Computed values

Ag2TlAlS4 in I-4, substitutional Hg impurity at the Ag site (HgAg) (site 1 of 2), 1/8 substitution / r²SCAN / substitution energy 0.8 eV
Zr2PtGe2 in C2/m, (100) surface, 8.9 Å film / PBEsol / surface energy σ 1.9 J/m^2
3R-AgInO2, substitutional Ir impurity at the In site (IrIn), 1/7 substitution / HISS (remark: doubtful) / calculated largest energy gap near the Fermi level 1.944 eV; vs measured: undoped AgInO2 (3-layer polytype, R-3m): band gap 2.05 eV (powder, diffuse reflectance)
Lu2Si2O7(010) surface in P2_1/c, t_film = 10.6 Å / vdW-DF2 / E_vac − E_CBM 3.3 eV
Y3ScO6 in R-3, substitutional La impurity at the Y site (LaY), 1/12 substitution / HSE06 / unit-cell edge length a 9.459 Å / lattice parameter c 10.98 Å / average distance from the dopant site to its 6 nearest neighbors 2.385 Å / per-atom volume change ΔV/V0 1.193 %
Pd6SnTe2 in I4mm, (100) surface, 4.0 Å film / HSE12s (remark: doubtful: the k-mesh, or the interpolation on it, may be too coarse) / E_vac − EF 4.9 eV
TiNbGaAl in Pmmm, Pb substituting for Ga, 1 in 8 / r²SCAN+SOC / N(E) within ~0.4 eV of EF 0.518 states/eV per atom
Zr2ZnSi(010) surface in Amm2, t_film = 7.6 Å / r²SCAN / average nearest-neighbor distance ⟨dNN⟩ 2.593 Å / slab thickness between the outermost nuclei 5.953 Å / shortest interatomic distance 2.436 Å